Simulation summary

formula	symmetry	case	lab value	theory	remark	result
trigonal Mg2Y3Sn	P-3m1	-2.4% biaxial strain parallel to (0001)	-	MGGAC	-	density of states within about 0.2 eV of the Fermi level 0.465 states/eV per atom
tetragonal KGaGeO4	I-4	under uniaxial strain of -3% in the [110] direction	-	CHGNet 0.3.0 (machine-learned potential)	-	volume 17.0 Å³/atom
tetragonal Ti3Mo4	I4/mmm	-	-	hybrid DFT (HSE06)	-	volume 15.9 Å³/atom
Ti7In	Cmmm	at 3 GPa	-	SevenNet-l3i5 (machine-learned potential)	-	volume 17.4 Å³/atom
CoRh2Pd2	I4/mmm	-	-	optPBE-vdW	doubtful	volume 14.2 Å³/atom
KSeO4	P-1	-	-	DSH	-	computed band gap 9.12 eV
rhombohedral Ga5Al2As3Sb4	R3m	-	-	DFT (LDA)	doubtful: it includes the strain energy of another functional's geometry	formation energy -0.21 eV/atom
V2GaC MAX phase	-	under uniaxial strain of +1% in the [1-100] direction	-	DFT (r2SCAN)	-	density of states within about 0.2 eV of the Fermi level 0.564 states/eV per atom; energy relative to the unstrained cell 1.068 meV/atom; uniaxial stress, positive in tension 2.914 GPa
chalcopyrite silver aluminium telluride	-	at 3 GPa	AgAlTe2 (I-42d) at ambient pressure: volume = 29.31 Å³/atom (diffraction)	DFT (r2SCAN)	-	volume 29.0 Å³/atom
tetragonal lithium carbodiimide (Li2CN2)	I4/mmm	+0.5% biaxial strain parallel to (001)	-	DFT (r2SCAN)	-	hole mass (harmonic mean over directions) 1.157 m_e; energy relative to the unstrained cell 0.177 meV/atom; mean in-plane stress, positive in tension 0.378 GPa
tetragonal HfCo2Sn	P42/mmc	non-spin-polarized	-	DFT (PBEsol)	-	density of states within about 0.4 eV of the Fermi level 0.893 states/eV per atom; energy relative to the ferromagnetic start -1.10 meV per Co atom
α-copper gallium oxide	-	[1-100]–[0001] shear strain: +1.12%	-	DFT (r2SCAN)	-	energy relative to the unstrained cell 0.138 meV/atom; shear stress 0.346 GPa